Relaxed structures from a DFT study of As on Ta's site in SrBi2Ta2O9 (Cmc21)

They can include metastable forms and reference structures, such as a clean host or a free molecule. Learned potentials proposed many of the starting structures, and made any amorphous part.

A periodic cell (AsBi36O162Sr18Ta35), relaxed in r2SCAN:
252
Lattice="12.5713 8.3291 0 12.5713 -8.3291 0 0 0 -16.6749" pbc="T T T"
Bi 20.039 1.544 -16.366
Bi 7.519 -1.203 -16.293
Bi 17.56 -1.216 -16.298
Bi 7.467 4.304 -16.279
Bi 17.57 4.356 -16.281
Bi 4.901 1.54 -16.228
O 10.44 -2.708 -15.512
O 14.687 -2.721 -15.495
O 23.115 0.078 -15.481
O 14.688 2.849 -15.507
O 10.46 2.854 -15.516
O 14.319 -5.557 -15.355
O 10.845 -5.524 -15.382
O 10.883 0.048 -15.402
O 14.257 0.045 -15.404
O 2.113 0.111 -15.433
O 10.883 5.609 -15.395
O 14.266 5.61 -15.397
O 6.297 -2.696 -15.09
O 18.784 -2.705 -15.095
O 6.238 0.088 -15.088
O 18.843 0.086 -15.124
O 6.203 2.838 -15.067
O 18.826 2.861 -15.117
O 12.77 -7.152 -14.063
O 12.571 -1.65 -14.08
O 8.622 -0.989 -14.104
O 16.508 -0.999 -14.124
O 3.776 1.674 -14.093
O 12.573 3.922 -14.078
O 8.615 4.54 -14.107
O 16.517 4.548 -14.118
As 14.59 -6.918 -14.007
Sr 12.585 -4.191 -13.994
Ta 10.468 -1.375 -14.011
Ta 14.658 -1.379 -14.008
Sr 12.568 1.406 -13.99
Ta 22.961 1.419 -14.013
O 21.154 1.681 -14.035
Ta 10.467 4.184 -14.013
Ta 14.665 4.186 -14.01
Sr 12.579 6.99 -13.997
Bi 7.482 -4.298 -13.525
Bi 17.528 -4.344 -13.481
Bi 20.079 -1.579 -13.532
Bi 4.994 -1.521 -13.518
Bi 7.521 1.221 -13.52
Bi 17.587 1.214 -13.524
O 2.117 0.017 -12.766
O 14.318 -5.646 -12.685
O 14.701 -2.851 -12.728
O 10.452 -2.849 -12.733
O 23.12 -0.052 -12.74
O 10.458 2.703 -12.74
O 14.686 2.719 -12.723
O 10.867 -5.61 -12.639
O 10.883 -0.052 -12.622
O 14.259 -0.046 -12.627
O 10.878 5.509 -12.627
O 14.273 5.533 -12.642
O 6.285 -2.853 -12.335
O 18.813 -2.883 -12.331
O 6.259 -0.085 -12.32
O 18.859 -0.093 -12.338
O 6.261 2.673 -12.324
O 18.812 2.701 -12.327
O 21.196 -1.751 -11.372
O 3.952 -1.735 -11.361
Sr 12.582 -6.948 -11.259
O 16.523 -4.554 -11.3
O 8.618 -4.541 -11.332
Ta 14.663 -4.211 -11.258
O 12.581 -3.956 -11.346
Ta 2.099 -1.338 -11.285
O 8.624 1.009 -11.338
O 16.512 0.997 -11.339
O 12.573 1.646 -11.3
O 12.584 7.184 -11.293
Ta 10.462 -4.181 -11.238
Sr 12.572 -1.416 -11.216
Ta 10.474 1.379 -11.235
Ta 14.664 1.378 -11.232
Sr 12.588 4.179 -11.218
Ta 10.469 6.935 -11.244
Bi 7.538 -1.203 -10.741
Bi 17.59 -1.205 -10.737
Bi 5.007 1.555 -10.742
Bi 20.097 1.576 -10.747
Bi 7.523 4.333 -10.737
Bi 17.585 4.356 -10.739
O 10.482 -2.709 -9.96
O 14.672 -2.737 -9.96
O 2.118 0.086 -9.95
O 23.021 0.076 -9.962
O 10.455 2.854 -9.958
O 10.879 -5.503 -9.854
O 14.255 -5.515 -9.855
O 14.262 0.041 -9.854
O 14.695 2.845 -9.946
O 10.864 5.615 -9.852
O 14.317 5.629 -9.872
O 10.882 0.052 -9.846
O 6.294 -2.672 -9.552
O 18.865 0.101 -9.55
O 18.829 2.882 -9.553
O 18.843 -2.677 -9.549
O 6.27 0.098 -9.541
O 6.292 2.869 -9.547
O 8.629 -1.003 -8.565
O 16.515 -1.012 -8.569
O 21.194 1.783 -8.567
O 12.576 3.948 -8.553
O 8.623 4.549 -8.561
O 12.566 -7.186 -8.52
Ta 10.472 -6.927 -8.462
Ta 14.663 -6.923 -8.453
O 12.573 -1.635 -8.524
Ta 10.477 -1.372 -8.454
Ta 14.665 -1.384 -8.463
O 3.94 1.79 -8.54
Ta 10.474 4.185 -8.459
Ta 14.674 4.201 -8.469
O 16.529 4.553 -8.542
Sr 12.583 6.952 -8.455
Sr 12.57 -4.156 -8.439
Sr 12.582 1.41 -8.435
Bi 7.539 -4.34 -7.963
Bi 17.59 -4.344 -7.964
Bi 5.032 -1.561 -7.959
Bi 20.108 -1.562 -7.958
Bi 7.537 1.218 -7.964
Bi 17.592 1.217 -7.959
O 10.454 -2.848 -7.178
O 14.684 -2.842 -7.165
O 2.114 -0.059 -7.161
O 23.022 -0.069 -7.176
O 10.476 2.709 -7.179
O 14.672 2.726 -7.171
O 10.871 -5.599 -7.068
O 14.253 -5.592 -7.068
O 10.878 -0.05 -7.064
O 14.278 -0.046 -7.077
O 10.879 5.505 -7.067
O 14.266 5.517 -7.071
O 6.302 -2.865 -6.765
O 18.837 -2.868 -6.764
O 6.273 -0.088 -6.763
O 18.862 -0.096 -6.768
O 6.297 2.686 -6.767
O 18.844 2.678 -6.774
O 8.621 -4.551 -5.771
O 16.511 -4.558 -5.777
O 3.944 -1.775 -5.771
O 21.198 -1.78 -5.776
O 8.63 1.012 -5.773
O 16.522 1.015 -5.776
Sr 12.564 -6.949 -5.656
Ta 10.472 -4.177 -5.673
Ta 14.665 -4.179 -5.672
O 12.567 -3.916 -5.74
Sr 12.584 -1.392 -5.652
Ta 10.477 1.38 -5.674
Ta 14.67 1.384 -5.67
O 12.575 1.625 -5.744
Sr 12.583 4.156 -5.652
Ta 10.475 6.93 -5.674
Ta 14.666 6.93 -5.672
O 12.571 7.189 -5.742
Bi 7.536 -1.205 -5.169
Bi 17.595 -1.212 -5.183
Bi 5.025 1.566 -5.182
Bi 20.109 1.569 -5.181
Bi 7.533 4.344 -5.183
Bi 17.587 4.349 -5.185
O 10.455 -2.7 -4.394
O 14.691 -2.715 -4.379
O 2.115 0.062 -4.373
O 23.022 0.076 -4.392
O 14.673 2.847 -4.383
O 10.473 2.86 -4.396
O 10.874 -5.499 -4.279
O 14.26 -5.507 -4.285
O 14.282 0.044 -4.287
O 10.877 0.054 -4.279
O 10.879 5.608 -4.279
O 14.265 5.6 -4.285
O 6.291 -2.68 -3.983
O 18.844 -2.672 -3.989
O 6.261 0.096 -3.979
O 18.863 0.097 -3.987
O 6.288 2.877 -3.982
O 18.836 2.875 -3.995
O 12.57 -7.188 -2.959
O 12.579 -1.638 -2.966
O 8.627 -1.015 -2.985
O 16.518 -1.004 -2.975
O 3.94 1.786 -2.996
O 21.193 1.781 -2.988
O 16.527 4.54 -3.009
O 8.624 4.562 -2.986
Ta 10.469 -6.928 -2.887
Ta 14.662 -6.925 -2.889
Sr 12.573 -4.157 -2.865
Ta 10.473 -1.37 -2.895
Ta 14.667 -1.389 -2.876
Sr 12.585 1.407 -2.876
O 12.575 3.945 -2.932
Ta 10.472 4.182 -2.89
Ta 14.675 4.198 -2.872
Sr 12.584 6.949 -2.854
Bi 17.578 -4.359 -2.392
Bi 7.517 -4.33 -2.421
Bi 5.017 -1.56 -2.391
Bi 20.102 -1.577 -2.395
Bi 7.513 1.226 -2.369
Bi 17.57 1.199 -2.422
O 10.484 -2.854 -1.607
O 14.68 -2.852 -1.579
O 23.019 -0.067 -1.6
O 2.124 -0.04 -1.578
O 10.449 2.7 -1.622
O 14.687 2.709 -1.609
O 10.879 -5.604 -1.496
O 14.261 -5.596 -1.499
O 10.882 -0.052 -1.502
O 14.257 -0.047 -1.505
O 10.865 5.513 -1.492
O 14.324 5.53 -1.488
O 6.282 -2.875 -1.205
O 18.834 -2.872 -1.202
O 6.26 -0.11 -1.206
O 18.86 -0.079 -1.206
O 6.263 2.675 -1.185
O 18.824 2.674 -1.227
O 8.616 -4.556 -0.221
O 16.514 -4.569 -0.2
O 21.193 -1.761 -0.173
O 3.956 -1.733 -0.163
O 8.622 1.002 -0.202
O 16.51 0.994 -0.221
O 12.571 1.644 -0.186
O 12.588 7.186 -0.187
Sr 12.58 -6.949 -0.063
Ta 10.453 -4.179 -0.117
Ta 14.663 -4.213 -0.074
O 12.576 -3.962 -0.126
Sr 12.574 -1.418 -0.092
Ta 2.103 -1.342 -0.055
Ta 10.475 1.378 -0.113
Ta 14.662 1.376 -0.112
Sr 12.588 4.174 -0.093
Ta 10.465 6.925 -0.106

A periodic cell (AsBi36O162Sr18Ta35, charge +2), relaxed in r2SCAN:
252
Lattice="12.5713 8.3291 0 12.5713 -8.3291 0 0 0 -16.6749" pbc="T T T"
Bi 5.084 1.563 -16.527
Bi 20.041 1.549 -16.373
Bi 7.529 -1.202 -16.282
Bi 17.567 -1.184 -16.3
Bi 7.522 4.348 -16.292
Bi 17.585 4.356 -16.296
O 14.797 -2.627 -15.598
O 10.505 -2.738 -15.499
O 23.081 0.063 -15.468
O 10.466 2.836 -15.509
O 14.7 2.849 -15.51
O 10.874 -5.559 -15.378
O 14.445 -5.454 -15.368
O 10.891 0.035 -15.409
O 14.278 0.058 -15.393
O 10.856 5.585 -15.405
O 14.273 5.582 -15.401
O 2.026 0.046 -15.317
O 6.301 -2.692 -15.088
O 18.823 -2.686 -15.081
O 6.231 0.117 -15.127
O 18.865 0.092 -15.118
O 6.212 2.855 -15.145
O 18.824 2.87 -15.127
O 15.631 -6.082 -14.697
O 12.601 -1.654 -14.099
O 8.631 -1.03 -14.144
O 16.538 -1.008 -14.097
O 12.575 3.934 -14.067
O 8.606 4.527 -14.115
O 16.53 4.543 -14.102
O 12.698 -7.253 -14.027
Sr 12.579 -4.18 -13.981
Ta 10.479 -1.383 -14.018
Ta 14.681 -1.39 -14.019
Sr 12.581 1.395 -13.988
Ta 22.922 1.407 -14.001
O 21.119 1.693 -14.031
Ta 10.453 4.159 -14.013
Ta 14.677 4.172 -14.009
Sr 12.524 6.867 -14.013
As 1.842 1.187 -13.823
Bi 7.498 1.234 -13.555
Bi 7.493 -4.306 -13.529
Bi 17.636 -4.201 -13.541
Bi 4.999 -1.58 -13.511
Bi 20.116 -1.523 -13.53
Bi 17.591 1.218 -13.513
O 14.692 -2.941 -12.817
O 2.434 -0.007 -12.752
O 10.475 -2.854 -12.731
O 23.059 -0.07 -12.736
O 10.464 2.689 -12.738
O 14.685 2.695 -12.733
O 14.217 -5.795 -12.628
O 10.857 -5.627 -12.634
O 10.883 -0.065 -12.629
O 14.293 -0.082 -12.614
O 10.86 5.492 -12.619
O 14.293 5.527 -12.635
O 6.223 2.66 -12.406
O 6.294 -2.867 -12.323
O 18.854 -2.849 -12.339
O 6.256 -0.09 -12.342
O 18.885 -0.08 -12.331
O 18.823 2.698 -12.324
O 16.507 -4.575 -11.368
O 12.63 7.227 -11.388
O 8.614 -4.533 -11.334
Ta 14.663 -4.21 -11.255
O 12.583 -3.975 -11.342
O 3.951 -1.798 -11.313
O 21.206 -1.749 -11.329
O 8.619 1.007 -11.338
O 16.528 1.001 -11.329
O 12.582 1.615 -11.309
Ta 10.458 -4.179 -11.236
Sr 12.573 -1.418 -11.216
Ta 10.466 1.364 -11.237
Ta 14.673 1.367 -11.231
Sr 12.577 4.135 -11.233
Ta 10.479 6.925 -11.237
Ta 14.668 6.912 -11.202
Sr 12.509 -6.938 -11.14
Bi 7.534 -1.199 -10.754
Bi 20.104 1.577 -10.752
Bi 17.593 -1.198 -10.732
Bi 5.02 1.575 -10.735
Bi 7.571 4.348 -10.714
Bi 17.589 4.342 -10.734
O 10.485 -2.715 -9.956
O 14.692 -2.727 -10.014
O 10.477 2.848 -9.965
O 14.688 2.853 -9.958
O 2.11 0.068 -9.946
O 23.064 0.063 -9.947
O 10.933 5.616 -9.858
O 10.852 -5.501 -9.837
O 14.276 -5.512 -9.844
O 10.877 0.041 -9.848
O 14.274 0.04 -9.848
O 14.264 5.618 -9.849
O 18.863 -2.669 -9.555
O 6.311 2.879 -9.569
O 6.305 -2.684 -9.544
O 6.274 0.095 -9.541
O 18.874 0.101 -9.547
O 18.838 2.868 -9.534
O 8.629 -1.018 -8.555
O 16.528 -1.025 -8.581
O 8.65 4.569 -8.615
O 16.516 4.568 -8.56
O 12.573 -7.17 -8.505
O 12.587 -1.639 -8.53
Ta 10.476 -1.377 -8.456
Ta 14.675 -1.384 -8.463
O 3.956 1.778 -8.549
O 21.187 1.758 -8.542
O 12.584 3.921 -8.523
Ta 10.502 4.179 -8.46
Ta 10.462 -6.928 -8.438
Ta 14.678 -6.923 -8.446
Sr 12.574 -4.164 -8.428
Sr 12.578 1.387 -8.443
Ta 14.674 4.178 -8.449
Sr 12.572 6.97 -8.403
Bi 7.541 -4.332 -7.969
Bi 17.61 -4.33 -7.963
Bi 5.041 -1.553 -7.976
Bi 20.126 -1.539 -7.978
Bi 7.56 1.21 -7.971
Bi 17.615 1.228 -7.971
O 14.696 -2.878 -7.214
O 10.474 -2.844 -7.163
O 2.121 -0.065 -7.155
O 23.028 -0.073 -7.163
O 10.451 2.712 -7.181
O 14.714 2.704 -7.186
O 10.869 -5.603 -7.056
O 14.28 -5.602 -7.06
O 14.303 -0.063 -7.071
O 10.882 -0.048 -7.072
O 10.873 5.504 -7.066
O 14.276 5.503 -7.063
O 6.308 -2.86 -6.765
O 18.867 -2.863 -6.78
O 6.292 -0.094 -6.766
O 18.886 -0.08 -6.774
O 6.316 2.683 -6.79
O 18.846 2.691 -6.765
O 8.623 -4.539 -5.758
O 16.542 -4.547 -5.778
O 3.957 -1.775 -5.762
O 21.201 -1.773 -5.764
O 8.638 1.004 -5.773
O 16.527 1.006 -5.756
O 12.584 1.637 -5.771
Ta 10.472 -4.178 -5.67
Ta 14.691 -4.174 -5.68
O 12.584 -3.927 -5.728
Ta 2.11 -1.398 -5.661
Sr 12.573 -1.4 -5.676
Ta 10.485 1.379 -5.676
Ta 14.685 1.406 -5.686
Ta 10.478 6.931 -5.66
O 12.576 7.186 -5.741
Sr 12.585 -6.945 -5.646
Sr 12.577 4.167 -5.638
Bi 7.552 -1.228 -5.206
Bi 17.623 -1.202 -5.204
Bi 5.059 1.559 -5.204
Bi 20.126 1.58 -5.188
Bi 7.578 4.356 -5.213
Bi 17.593 4.351 -5.198
O 10.461 -2.719 -4.372
O 14.715 -2.669 -4.439
O 23.03 0.072 -4.375
O 10.492 2.851 -4.391
O 14.692 2.861 -4.391
O 10.88 -5.506 -4.281
O 14.302 -5.5 -4.284
O 2.123 0.049 -4.348
O 10.877 0.046 -4.282
O 14.251 0.079 -4.298
O 10.888 5.603 -4.279
O 14.271 5.601 -4.281
O 6.302 -2.682 -3.989
O 18.865 -2.687 -3.998
O 6.299 0.081 -3.997
O 18.885 0.1 -3.992
O 6.339 2.865 -4.022
O 18.846 2.88 -3.992
O 12.584 -7.176 -2.954
O 12.592 -1.627 -3
Ta 14.671 -1.308 -2.959
O 8.648 -1.028 -2.951
O 16.528 -0.967 -3.014
O 3.975 1.764 -2.98
O 21.209 1.803 -2.969
O 8.631 4.559 -2.998
O 16.535 4.57 -2.996
Ta 10.482 -6.921 -2.886
Ta 14.694 -6.912 -2.88
Sr 12.58 -4.155 -2.909
Ta 10.505 -1.378 -2.889
Sr 12.571 1.428 -2.87
O 12.59 3.954 -2.924
Ta 10.475 4.186 -2.885
Ta 14.682 4.204 -2.87
Sr 12.591 6.959 -2.856
Bi 17.656 -4.31 -2.492
Bi 7.604 1.182 -2.457
Bi 7.519 -4.315 -2.44
Bi 5.022 -1.565 -2.417
Bi 20.129 -1.556 -2.402
Bi 17.593 1.217 -2.439
O 14.697 -2.837 -1.697
O 10.596 -2.854 -1.571
O 23.028 -0.054 -1.589
O 10.467 2.703 -1.617
O 14.702 2.714 -1.611
O 10.92 -5.591 -1.491
O 14.288 -5.568 -1.52
O 14.272 -0.053 -1.514
O 2.113 0.009 -1.511
O 10.905 -0.049 -1.508
O 10.863 5.517 -1.499
O 14.332 5.551 -1.481
O 6.347 2.69 -1.273
O 18.852 -2.86 -1.224
O 6.287 -2.848 -1.21
O 18.879 -0.058 -1.208
O 6.273 -0.046 -1.23
O 18.83 2.705 -1.224
O 16.557 -4.557 -0.279
O 8.644 -4.523 -0.203
Ta 14.743 -4.061 -0.235
O 21.188 -1.756 -0.188
O 8.635 0.992 -0.228
O 16.523 0.983 -0.22
O 12.585 1.634 -0.185
O 12.574 7.177 -0.172
Sr 12.617 -6.944 -0.102
Ta 10.471 -4.203 -0.106
O 3.954 -1.696 -0.149
Sr 12.574 -1.414 -0.087
Ta 10.48 1.37 -0.117
Ta 14.672 1.375 -0.111
Sr 12.585 4.164 -0.099
Ta 10.471 6.933 -0.106
O 12.699 -4.031 -0.02
Ta 2.105 -1.357 -0.046

A periodic cell (AsBi36O162Sr18Ta35, charge -2), relaxed in r2SCAN with forces of up to 0.13 eV/Å left:
252
Lattice="12.5713 8.3291 0 12.5713 -8.3291 0 0 0 -16.6749" pbc="T T T"
Bi 7.501 -1.221 -16.289
Bi 17.606 -1.208 -16.305
Bi 5.005 1.576 -16.299
Bi 7.549 4.341 -16.321
Bi 17.575 4.347 -16.31
Bi 20.134 1.585 -16.248
O 2.286 0.196 -15.769
O 22.812 0.101 -15.573
O 10.434 -2.669 -15.547
O 14.694 -2.667 -15.544
O 10.443 2.868 -15.528
O 14.691 2.874 -15.55
O 10.8 -5.466 -15.38
O 14.279 -5.439 -15.372
O 10.872 0.065 -15.394
O 14.246 0.072 -15.394
O 10.88 5.634 -15.384
O 14.301 5.649 -15.361
O 6.246 -2.661 -15.105
O 18.869 -2.667 -15.115
O 6.241 0.104 -15.102
O 18.868 0.097 -15.102
O 6.308 2.889 -15.116
O 18.807 2.887 -15.104
O 4.007 1.897 -14.186
O 12.314 -7.275 -14.147
As 14.836 -6.815 -14.132
O 12.558 -1.654 -14.094
O 8.614 -0.995 -14.109
O 16.509 -0.99 -14.113
O 21.097 1.834 -14.143
O 12.571 3.912 -14.114
O 16.514 4.549 -14.072
O 8.632 4.563 -14.107
Sr 12.561 -4.191 -13.967
Ta 10.462 -1.381 -14.015
Ta 14.662 -1.374 -14.01
Sr 12.563 1.396 -13.983
Ta 22.998 1.367 -13.985
Ta 10.479 4.189 -14.011
Ta 14.666 4.169 -13.989
Sr 12.652 6.969 -13.945
Bi 7.538 -4.366 -13.519
Bi 17.612 -4.323 -13.546
Bi 4.967 -1.584 -13.472
Bi 20.133 -1.56 -13.51
Bi 7.52 1.204 -13.53
Bi 17.598 1.209 -13.519
O 10.423 -2.866 -12.754
O 2.303 -0.467 -12.835
O 14.694 2.621 -12.792
O 14.695 -2.81 -12.718
O 22.858 -0.114 -12.735
O 10.458 2.699 -12.746
O 10.811 -5.625 -12.599
O 14.224 -5.487 -12.588
O 10.872 -0.062 -12.621
O 14.236 -0.063 -12.617
O 10.893 5.493 -12.613
O 14.25 5.342 -12.521
O 6.284 -2.874 -12.298
O 18.865 -2.859 -12.317
O 6.252 -0.089 -12.317
O 18.869 -0.099 -12.324
O 6.292 2.688 -12.34
O 18.836 2.671 -12.32
Sr 12.614 -6.921 -11.261
O 8.598 -4.554 -11.308
O 16.551 -4.521 -11.296
Ta 14.697 -4.2 -11.255
O 12.519 -3.9 -11.275
O 21.198 -1.831 -11.291
Ta 2.143 -1.403 -11.254
O 8.615 0.993 -11.343
O 16.51 0.976 -11.326
O 12.559 1.629 -11.3
O 12.561 7.213 -11.326
Ta 10.461 -4.174 -11.225
O 3.99 -1.878 -11.191
Sr 12.57 -1.406 -11.2
Ta 10.461 1.37 -11.235
Ta 14.664 1.367 -11.238
Sr 12.546 4.136 -11.173
Ta 10.476 6.921 -11.225
Bi 7.521 -1.23 -10.75
Bi 5.031 1.571 -10.75
Bi 17.599 -1.226 -10.749
Bi 20.115 1.568 -10.741
Bi 7.552 4.347 -10.745
Bi 17.582 4.342 -10.738
O 10.403 -2.687 -9.96
O 14.632 -2.671 -9.96
O 2.123 0.108 -10.009
O 23.023 0.072 -9.963
O 10.427 2.851 -9.964
O 14.683 2.854 -9.98
O 10.866 -5.501 -9.836
O 14.272 -5.477 -9.819
O 10.857 0.054 -9.839
O 14.252 0.06 -9.833
O 10.881 5.598 -9.829
O 14.201 5.569 -9.799
O 6.257 0.079 -9.552
O 18.867 0.079 -9.551
O 6.313 -2.713 -9.526
O 18.838 -2.697 -9.544
O 18.846 2.843 -9.524
O 6.305 2.853 -9.544
O 16.512 -1.008 -8.554
O 12.574 -7.189 -8.54
Ta 10.476 -6.93 -8.46
Ta 14.669 -6.934 -8.468
O 12.541 -1.628 -8.51
Ta 14.665 -1.389 -8.467
O 8.603 -0.995 -8.542
O 3.948 1.769 -8.55
O 21.197 1.763 -8.546
O 12.54 3.878 -8.497
Ta 14.658 4.19 -8.47
O 16.513 4.537 -8.532
O 8.616 4.558 -8.55
Sr 12.575 -4.15 -8.443
Ta 10.454 -1.378 -8.449
Sr 12.562 1.379 -8.42
Ta 10.466 4.168 -8.443
Sr 12.569 6.95 -8.432
Bi 7.535 -4.349 -7.97
Bi 17.601 -4.35 -7.974
Bi 5.022 -1.578 -7.974
Bi 20.108 -1.57 -7.971
Bi 7.533 1.197 -7.968
Bi 17.602 1.209 -7.972
O 10.432 -2.865 -7.186
O 14.677 -2.867 -7.188
O 2.112 -0.118 -7.233
O 23.031 -0.086 -7.19
O 10.415 2.686 -7.179
O 14.664 2.671 -7.2
O 10.878 -5.614 -7.061
O 14.267 -5.631 -7.051
O 10.849 -0.058 -7.054
O 14.252 -0.067 -7.056
O 10.868 5.491 -7.056
O 14.253 5.473 -7.043
O 6.294 -2.879 -6.769
O 18.839 -2.874 -6.773
O 6.259 -0.101 -6.775
O 18.866 -0.097 -6.775
O 6.298 2.681 -6.772
O 18.835 2.679 -6.765
O 8.623 -4.567 -5.765
O 16.514 -4.553 -5.776
O 12.564 -3.922 -5.756
O 3.942 -1.781 -5.776
O 21.191 -1.773 -5.776
O 8.605 0.992 -5.763
O 16.511 0.996 -5.774
O 12.566 7.187 -5.753
Ta 10.469 -4.182 -5.674
Ta 14.665 -4.184 -5.677
Sr 12.562 -1.397 -5.657
Ta 10.454 1.375 -5.665
Ta 14.662 1.38 -5.691
O 12.549 1.628 -5.744
Ta 10.469 6.931 -5.674
Ta 14.666 6.93 -5.684
Sr 12.569 -6.95 -5.648
Sr 12.567 4.146 -5.65
Bi 7.532 -1.217 -5.187
Bi 17.593 -1.209 -5.187
Bi 5.022 1.558 -5.191
Bi 20.11 1.562 -5.186
Bi 7.54 4.338 -5.192
Bi 17.596 4.333 -5.188
O 2.115 0.125 -4.477
O 10.449 -2.696 -4.415
O 14.678 -2.692 -4.417
O 23.024 0.086 -4.415
O 10.433 2.857 -4.404
O 14.674 2.863 -4.422
O 10.876 -5.495 -4.275
O 14.257 -5.482 -4.271
O 10.863 0.053 -4.277
O 14.254 0.057 -4.282
O 10.873 5.611 -4.282
O 14.263 5.625 -4.274
O 6.292 -2.692 -3.994
O 18.836 -2.691 -3.996
O 6.268 0.095 -4.001
O 18.862 0.093 -3.997
O 6.298 2.867 -4.003
O 18.834 2.86 -3.995
O 12.57 -7.184 -2.982
O 12.561 -1.638 -2.977
O 8.615 -1.017 -2.999
O 16.509 -1.014 -3.003
O 3.944 1.766 -3.009
O 21.197 1.767 -2.999
O 12.559 3.904 -2.991
O 16.508 4.548 -2.994
O 8.623 4.56 -2.997
Ta 10.474 -6.931 -2.889
Sr 12.57 -4.161 -2.859
Ta 10.465 -1.384 -2.893
Ta 14.659 -1.372 -2.905
Ta 2.094 1.385 -2.9
Sr 12.565 1.395 -2.876
Ta 10.473 4.185 -2.887
Ta 14.657 4.183 -2.892
Sr 12.565 6.951 -2.86
Bi 7.53 -4.343 -2.398
Bi 17.608 -4.341 -2.424
Bi 5.009 -1.573 -2.405
Bi 20.113 -1.564 -2.409
Bi 7.534 1.203 -2.404
Bi 17.604 1.217 -2.398
O 2.111 -0.17 -1.754
O 23.035 -0.106 -1.652
O 10.458 -2.867 -1.64
O 14.662 -2.868 -1.644
O 10.443 2.692 -1.631
O 14.681 2.674 -1.65
O 10.87 -5.623 -1.488
O 14.283 -5.642 -1.482
O 10.867 -0.061 -1.5
O 14.255 -0.067 -1.5
O 10.896 5.488 -1.497
O 14.226 5.468 -1.5
O 6.292 -2.875 -1.21
O 18.838 -2.875 -1.219
O 6.268 -0.108 -1.222
O 18.859 -0.11 -1.22
O 6.313 2.697 -1.232
O 18.82 2.694 -1.216
O 3.948 -1.821 -0.275
O 21.196 -1.823 -0.269
O 8.603 -4.53 -0.234
O 16.529 -4.528 -0.219
O 12.564 -3.936 -0.179
O 8.617 1.006 -0.217
O 16.509 0.993 -0.217
O 12.562 1.642 -0.196
Ta 10.459 -4.183 -0.105
Ta 14.683 -4.169 -0.12
Ta 2.112 -1.371 -0.112
Sr 12.564 -1.405 -0.09
Ta 23.03 -1.383 -0.102
Ta 10.464 1.379 -0.115
Ta 14.662 1.38 -0.116
Sr 12.577 4.165 -0.074
O 12.566 7.225 -0.141
Sr 12.583 -6.924 -0.01
